DFT results

Within r2SCAN+rVV10, ZnFe2Ti in P4/mmm (remark: doubtful) is found to have an atomic volume of 13 A^3/atom. Mn2FePtNi2 in P3m1 was studied in PET-OMat-S (machine-learned potential), where its atomic volume equals 13 A^3/atom. In the lab, unstrained C5FeO5 (C2/c) shows a volume of 16.01 Å³/atom (diffraction). Within PET-MAD-S 1.6+D3(BJ) (machine-learned potential), C5FeO5 in C2/c (-1.2% biaxial strain in the (100) plane) is found to have an atomic volume of 15 A^3/atom. LiAgAl2Se4 in I-4 was studied in MACE-MPA-0 (machine-learned potential), where its atomic volume equals 25 A^3/atom.